Calculated properties

| Crystal | Space group | Case | Theory | Remark | ω_max(Γ) [1/cm] | observed |
|---|---|---|---|---|---|---|
| PtAgCu2 | P2 | - | MACE-MPA-0 (machine-learned potential) | without LO-TO splitting | 212 | - |
| TiSi2O6 | C2 | - | GGA-PBEsol | without LO-TO splitting | 1093 | - |
| BaBiO2I | Cmcm | - | PBE+D4 | without LO-TO splitting | 505 | - |
| AlInO3 | R3c | - | MACE-MPA-0 (machine-learned potential) | without LO-TO splitting | 650 | - |
| hcp iridium | - | (0001) in-plane biaxial strain of +2% | MEAM (force field) | without LO-TO splitting | 273 | - |
| Cr3Si-type V3As | - | under biaxial strain of +1.5% in the (110) plane, other dimensions fixed | GGA-PBE | without LO-TO splitting | 274 | - |
| alpha-PbF2 | Pnma | +1% biaxial strain in the (010) plane, other dimensions held | GGA-PBEsol | without LO-TO splitting | 346 | unstrained PbF2 (Fm-3m): highest zone-centre phonon 257 cm⁻¹ (300 K, Raman scattering) |
| MoSeTe | P-6m2 | shear strain of +4.5% between the [11-20] and [0001] directions | optB88-vdW | without LO-TO splitting | 317 | - |
| LiAuO | Cmme | - | GGA-PBEsol | without LO-TO splitting | 722 | - |
| YRh3C | Pm-3m | - | PET-OMAD-S (machine-learned potential) | without LO-TO splitting | 366 | - |
| anatase TiO2 | I41/amd | - | Buckingham (force field) | without LO-TO splitting | 825 | highest zone-centre phonon 639 cm⁻¹ (anatase, powder, Raman) |
| Sb2STe2 | P3m1 | - | PET-MAD-S 1.6+D3(BJ) (machine-learned potential) | without LO-TO splitting | 241 | - |